First-principles data

Pb₂CGe in R3m, no. 160, uniaxially strained by +1.5% along [0001]
functional: r2SCAN meta-GGA
lattice parameter a: 4.076 Å
unit-cell edge length c: 21.18 Å
D_calc: 8.157 g/cm^3
nearest-neighbor distance averaged over all atoms: 2.433 Å
minimum distance from C to its nearest neighbors: 2.306 Å
longest C bond length in the first coordination shell: 2.450 Å

WNb₅C₃N₃ in P3m1, no. 156
functional: r2SCAN meta-GGA
lattice parameter a: 2.979 Å
unit-cell edge length c: 17.21 Å
D_calc: 9.118 g/cm^3
nearest-neighbor distance averaged over all atoms: 2.209 Å

Ga₂Ti₅C₃ in R3̄m, no. 166
functional: GGA-PBEsol
lattice parameter a: 3.053 Å
unit-cell edge length c: 47.14 Å
D_calc: 5.432 g/cm^3
nearest-neighbor distance averaged over all atoms: 2.231 Å

MoZrCN in R3m, no. 160, P = 12 GPa
functional: r2SCAN meta-GGA
lattice parameter a: 3.143 Å
unit-cell edge length c: 15.29 Å
D_calc: 8.116 g/cm^3
nearest-neighbor distance averaged over all atoms: 2.188 Å
minimum distance from Zr to its nearest neighbors: 2.243 Å
longest Zr bond length in the first coordination shell: 2.245 Å

Sr2NiO4 in I4/mmm, no spin
functional: GGA-PBEsol
lattice parameter a: 3.785 Å
unit-cell edge length c: 12.26 Å
D_calc: 5.633 g/cm^3
nearest-neighbor distance averaged over all atoms: 2.066 Å

Sn₃PbTeSe₃ in Amm2, no. 38
functional: r2SCAN meta-GGA
lattice parameter a: 4.327 Å
cell parameter along the b axis: 12.31 Å
unit-cell edge length c: 8.907 Å
D_calc: 6.492 g/cm^3
nearest-neighbor distance averaged over all atoms: 2.944 Å

GeTiSe₃ in R3̄, no. 148, P = 3 GPa
functional: r2SCAN+D3(BJ)
lattice parameter a: 6.283 Å
unit-cell edge length c: 18.57 Å
D_calc: 5.609 g/cm^3
nearest-neighbor distance averaged over all atoms: 2.406 Å
minimum distance from Ti to its nearest neighbors: 2.593 Å
longest Ti bond length in the first coordination shell: 2.598 Å

C6F15P in R-3, at 4.5 GPa
functional: HSE06+D3
lattice parameter a: 12.77 Å
unit-cell edge length c: 9.869 Å
D_calc: 2.775 g/cm^3
nearest-neighbor distance averaged over all atoms: 1.361 Å
minimum distance from C to its nearest neighbors: 1.324 Å
longest C bond length in the first coordination shell: 1.352 Å
experimental value: C6F15P (R-3) at ambient pressure: a = 13.459, c = 10.811 Å (100 K, diffraction)

Pb3Cd2S5 in C2/m
functional: HSE06 hybrid DFT
lattice parameter a: 12.67 Å
cell parameter along the b axis: 5.877 Å
unit-cell edge length c: 9.004 Å
D_calc: 6.920 g/cm^3
nearest-neighbor distance averaged over all atoms: 2.731 Å
∠(a, c) of the conventional cell: 133.9 °

Nb₃ZrSi₂ in Fmm2, no. 42, +2% isotropic strain within the (010) plane
functional: r2SCAN meta-GGA
lattice parameter a: 5.258 Å
cell parameter along the b axis: 8.853 Å
unit-cell edge length c: 8.968 Å
D_calc: 6.780 g/cm^3
nearest-neighbor distance averaged over all atoms: 2.675 Å
minimum distance from Nb to its nearest neighbors: 2.672 Å

C7H11NO5 in P-1, +2% uniaxial strain along [010]
functional: r2SCAN+D3(BJ)
lattice parameter a: 6.594 Å
cell parameter along the b axis: 7.140 Å
unit-cell edge length c: 9.664 Å
D_calc: 1.514 g/cm^3
nearest-neighbor distance averaged over all atoms: 1.093 Å
minimum distance from C to its nearest neighbors: 1.079 Å

C₃H₆N₈ in P1̄, no. 2, P = 1 GPa
functional: r2SCAN+D3(BJ)
lattice parameter a: 6.068 Å
cell parameter along the b axis: 6.888 Å
unit-cell edge length c: 7.820 Å
D_calc: 1.884 g/cm^3
nearest-neighbor distance averaged over all atoms: 1.165 Å
minimum distance from C to its nearest neighbors: 1.305 Å